When MnIrO4 (Cmmm) is calculated with r²SCAN+rVV10, the volumetric mass density is 8.63 g/cm³, the E_compound − E_competing phases is 38 meV per atom, the E_coh per atom is 5.24 eV per atom and the electronic density of states at the Fermi level N(E_F) is 0.27 per eV per atom.

We ran GGA-PBEsol on tetragonal Ta (P42/mnm, no. 136) and found that its formation energy is 0.0 eV per atom.

When the point defect H_i in orthorhombic BaRu3Sn6 (Cmcm, no. 63) is calculated with r²SCAN, the binding energy (BE) of one additional H atom is -0.05 eV, the volume change on inserting one H atom is 5.2 Å³ and the net spin moment change of the simulation cell after inserting one hydrogen atom is 0.00 μ_B.

We ran r²SCAN+U on GdCrO4 (I41/amd) and found that its μ_0M_s is 1.14 T and its lowest energy among non-FM spin configurations, referenced to FM is 2 meV per magnetic atom. Experiment gives it a saturation moment per atom of 1.312 μB (powder, 4 K, SQUID magnetometry at 9 T).